First-principles data

formula & space group & theory & remark & volume [Å³ per atom] & expt. \\
\hline
CsAuSe3 & C2/c & PET-MAD-S 1.6 (machine-learned potential) & - & 33 & volume = 31.67 Å³/atom (diffraction) \\
CaPdSeO6 & P312 & HISS & - & 12 & - \\
Nb3Zr3GeSi2 & P-62m & PBEsol & - & 18 & - \\
Mo4Pd5Pt3 & C2 & EAM (force field) & - & 16 & - \\
NiAl6 & P-1 & MEAM (force field) & doubtful: it relaxed to a cell whose proportions differ from the given one's by over 8% & 15 & - \\
Ir3Ni & P4/mmm & r²SCAN+rVV10 & - & 13 & - \\
Tl3In3Ga2C6 & Pm & PBEsol & - & 17 & - \\
Sc3AgAu2Al3 & P31c & r²SCAN+D3(BJ)-ATM & - & 18 & - \\
BSe (boron monoselenide) & Fmm2 & PET-MAD-S 1.6+D3(BJ) (machine-learned potential) & - & 16 & - \\
ordered SbSe1.5S0.5 & Cm & rVV10 & - & 28 & - \\
GaAl2As3 & Cmc21 & MACE-MPA-0 (machine-learned potential) & - & 24 & - \\
scheelite-type calcium molybdate & - & r2SCAN & - & 13 & volume = 12.99 Å³/atom (298 K, diffraction) \\